r2SCAN run on Ca6Au5 (space group #71) finished: ρ_calc = 7.25 g/cm^3, formation energy ΔE_cp relative to the most competing phases = 52 meV/atom, E_coh = 3.45 eV/atom, N(E_F) = 0.73 per eV per atom
r2SCAN run on LiCdSb (space group P63mc), (11-20) surface finished: surface energy = 0.4 J/m²
evGW0 from r2SCAN run on spinel ZnIn2O4 (space group Fd-3m) finished: E_g^dir (evGW₀) = 3.53 eV
r2SCAN run on Li6Sn2O7 (space group #2) finished: total magnetic moment per atom = 0.0 μ_B/atom
r2SCAN+rVV10 run on ZrSbSe (space group #71) finished: formation enthalpy = -1.1 eV/atom
the RPA on the volume (on r2SCAN's orbitals) run on cristobalite-type boron phosphate (space group #82) finished: RPA atomic volume = 10.43 Å^3/atom; vs experiment: volume 10.38 Å³/atom (diffraction)
r2SCAN run on Ti5Fe3 (space group P4/mmm) finished: compression modulus = 161 GPa
r2SCAN run on lanthanum metaborate (space group #15) finished: ρ_calc = 4.20 g/cm^3, formation energy ΔE_cp relative to the most competing phases = 7 meV/atom, E_coh = 6.93 eV/atom; vs experiment: density 4.18 g/cm³ (monoclinic, single crystal)
r2SCAN run on Th3Ni2B2C3 (space group I4/mmm) finished: mean atomic volume = 14 Å^3/atom
r2SCAN run on MgMo2O4 (space group I-4m2) finished: formation enthalpy = -2.1 eV/atom
r2SCAN run on Mn2Fe3Al (space group #65), (100)-oriented surface finished: work function Φ = 4.1 eV
r2SCAN run on Ti3MoGa2 (space group P-3m1) finished: compression modulus = 153 GPa
LAK run on KZn4P3 (space group #166) finished: formation enthalpy = -0.5 eV/atom
evGW0 run on wolframite InTaO4 (space group P2/c) finished: theoretical band gap = 6.0 eV
PBEsol with Hubbard-I f levels run on Sm2Co2Ga (space group #71) finished: theoretical Hubbard-I band gap, where it vanishes or is determined by a 4f level = 0.00 eV
r2SCAN+rVV10 run on BaMg2Sb2 (space group P-3m1) finished: ρ_calc = 4.44 g/cm^3, formation energy ΔE_cp relative to the most competing phases = -112 meV/atom, E_coh = 3.25 eV/atom; vs experiment: density 4.47 g/cm³ (Al2CaSi2 type, X-ray density)
r2SCAN run on Li3Ca2SbO6 (space group #12) finished: compression modulus = 81 GPa
r2SCAN+U with independent particles and HSE06's gap, at 589 nm run on spinel nickel germanate, gap: HSE06, wavelength: 589, thickness: 500 finished: index of refraction at λ = 589 nm (if hν is below the direct bandgap) = 2.03, optical birefringence at λ = 589 nm (provided ħω is below the direct bandgap) = 0.007
r2SCAN+rVV10 run on AgPd2Se3 (space group P-3m1) finished: shear modulus G = 21 GPa, modulus of elasticity in tension = 58 GPa
r2SCAN run on Fe7Rh (space group #229) finished: mean atomic volume = 12 Å^3/atom
a test of r2SCAN+U's magnetic order (no splitting calculated) run on Cr6O11 (space group #2) (remark: not an altermagnet) finished: average altermagnetic spin splitting (HSE06) = 0.000 eV
r2SCAN run on zinc hexafluorostannate (space group #148) finished: mean atomic volume = 13 Å^3/atom; vs experiment: volume 13.55 Å³/atom (diffraction)
r2SCAN run on monoclinic silver(I,III) oxide, (10-1)-oriented surface finished: surface energy = 1.0 J/m²
r2SCAN run on sodium germanate (space group #36) finished: compression modulus = 61 GPa